{"formula": "orthorhombic Sr3C", "sg": "Cmme", "case": "under 0.5 GPa", "xc": "HSE06", "average volume per atom [Å³/atom]": 36.3}
{"formula": "CaGeC2O6", "sg": "R-3", "xc": "MACE-MPA-0 (machine-learned potential)", "average volume per atom [Å³/atom]": 12.7}
{"formula": "B2 LuZn", "case": "-1.6% (001) biaxial strain", "xc": "r²SCAN", "average volume per atom [Å³/atom]": 20.5, "measured": "unstrained LuZn (Pm-3m): volume = 21.27 Å³/atom (diffraction)"}
{"formula": "trigonal Li2ThBi2", "sg": "P-3m1", "case": "under 2 GPa", "xc": "LDA+SOC", "average volume per atom [Å³/atom]": 25.5}
{"formula": "monoclinic HfZrTiN3", "sg": "P2_1/m", "xc": "r²SCAN", "average volume per atom [Å³/atom]": 11.1}
{"formula": "PbCd3S3Se", "sg": "R3m", "xc": "r²SCAN", "average volume per atom [Å³/atom]": 28.6}
{"formula": "tetragonal Y2ScAlN4", "sg": "I-4m2", "xc": "r²SCAN", "average volume per atom [Å³/atom]": 12.5}
{"formula": "monoclinic Ba4PtOI2", "sg": "P2/m", "xc": "r²SCAN", "average volume per atom [Å³/atom]": 35.2}
{"formula": "tetragonal Ti3RuCoCu", "sg": "I4/mmm", "case": "-1.5% (001) biaxial strain", "xc": "r²SCAN", "average volume per atom [Å³/atom]": 13.9}
{"formula": "orthorhombic Fr3CsBrCl3", "sg": "Amm2", "xc": "r²SCAN", "average volume per atom [Å³/atom]": 46.5}
{"formula": "orthorhombic LaNi4Co", "sg": "Cmmm", "xc": "PBEsol", "average volume per atom [Å³/atom]": 13.7}
{"formula": "triclinic MgGaInSe2STe", "sg": "P1", "xc": "r²SCAN", "average volume per atom [Å³/atom]": 27.9}